Formula	Space group	System	Theory	Remark	Result	measured
ScPd	Cmcm, No. 63	-	HSE06 hybrid DFT	-	density of states within about 0.2 eV of the Fermi level 0.547 states/eV per atom; mean Fermi velocity 5.112 10⁵ m/s	-
ZnAs2	P43212	(001) surface, 14.5 Å film	SCAN+rVV10	-	electron affinity 3.60 eV	-
Sc₄AsSb₂Bi	P2/m, No. 10	-	r2SCAN meta-GGA	-	density of states within about 0.4 eV of the Fermi level 0.165 states/eV per atom	-
Sr₄Mg₃Al (110) surface	P4/mmm, No. 123	8.6-Å-thick slab	HSE06 hybrid DFT	doubtful	density of states within about 0.2 eV of the Fermi level 0.851 states/eV per atom	-
Ti₂WCuAl₈	Amm2, No. 38	Fe at the Al position (next to 8 Al, 1 Cu, 2 Ti and 1 W), 1 in every 24 substituted	r2SCAN+rVV10	-	density of states within about 0.4 eV of the Fermi level 0.380 states/eV per atom; spin polarisation near the Fermi level -5.88 %; net spin moment of the cell 2.2 μB; largest spin moment on one atom 2.493 μB	-
Fe₂SnBiO₆	R3, No. 146	Ru at the Fe position (3-fold site), 1 in every 8 substituted	r2SCAN meta-GGA	not the ground state	lattice constant a 5.454 Å; lattice constant c 14.19 Å; mean distance from the doped site to its 3 nearest neighbours 2.062 Å; change in volume per atom -0.367 %	-
Hf₃Si₂	P4/mbm, No. 127	-	r2SCAN+rVV10	-	density of states within about 0.4 eV of the Fermi level 0.616 states/eV per atom	-
CaS₂O₆	-	Sc at the Ca position in a sheet, 1 in every 4 substituted	DFT-LDA	-	electron affinity 2.68 eV	-
MgAg₂SnS₄	P-42m, No. 111	-	HISS	-	calculated widest gap near the Fermi level 2.233 eV; calculated gap between filled and empty levels 2.233 eV	-
ordered MgTa₂Se₁.₅S₂.₅	Pm, No. 6	-	PET-MAD-S 1.6+D3(BJ) (machine-learned potential)	-	volume 18.8 Å³ per atom	-
Sr₈Ag	I4/mmm, No. 139	-	HISS	-	density of states within about 0.2 eV of the Fermi level 0.968 states/eV per atom	-
RhPdAs	-	(10-10)-oriented film, thickness: approx. 11 Å, indexing: ordered cell	r2SCAN meta-GGA	-	work function 4.70 eV	-
Ca2Cu2Ga	-	(100) film, about 8 Å thick, with Mg for the outermost Ca	AM05	-	work function 3.87 eV	-
CaRh2Al2	P4/nmm	-	TASK	-	density of states within about 0.2 eV of the Fermi level 0.315 states/eV per atom	-
MnSnSb₂O₈ (010) surface	Cmmm, No. 65	6.8-Å-thick slab	DFT-LDA	not the ground state; doubtful: it includes the strain energy of another functional's geometry	surface energy 0.72 J/m²	-
HfAg₃ (100) surface	P4/nmm, No. 129	9.6-Å-thick slab	GGA-PBEsol	-	surface energy 1.52 J/m²	-
Pb₂CdSn₃S₆	P-1, No. 2	Zn at the Cd position, 1 in every 4 substituted	PET-OMAD-S (machine-learned potential)	-	substitution energy 0.11 eV	-
Ir₂CoAl₄ (0001) surface	R-3m, No. 166	19.9-Å-thick slab	r2SCAN+rVV10	-	work function 4.58 eV	-
B₄P₃As (11-20) surface	P3m1, No. 156	8.1-Å-thick slab	optPBE-vdW	doubtful: it includes the strain energy of another functional's geometry	surface energy 1.58 J/m²	-
Rh₂Pd₃	-	(0001)-oriented film, ~11 Å slab cut parallel to {111} of the cubic parent structure, with Co occupying the outermost Rh sites	HSE06 hybrid DFT	-	net magnetic moment 0.97 μB per atom	-
CsP₂H₃O₆	P-1, No. 2	-	HSE06 hybrid DFT	-	lattice constant a 7.538 Å; lattice constant b 7.646 Å; lattice constant c 7.985 Å	-
Cu6Zn	R-3	Cd substituting for Zn, 1 in 4	DFT-LDA	-	density of states within about 0.4 eV of the Fermi level 0.292 states/eV per atom	-
MgCd₂S₂Se (100) surface	Imm2, No. 44	10.4-Å-thick slab	DFT-LDA	doubtful: it includes the strain energy of another functional's geometry	surface energy 0.54 J/m²	-
TiSe2	R-3m	sheet, 3 layers	rVV10	-	calculated band gap 0.00 eV	TiSe2 (normal phase, 3 trilayers, P-3m1): band gap 0.04 eV (few layers, film, 3 layers, 300 K, ARPES lineshape fitting)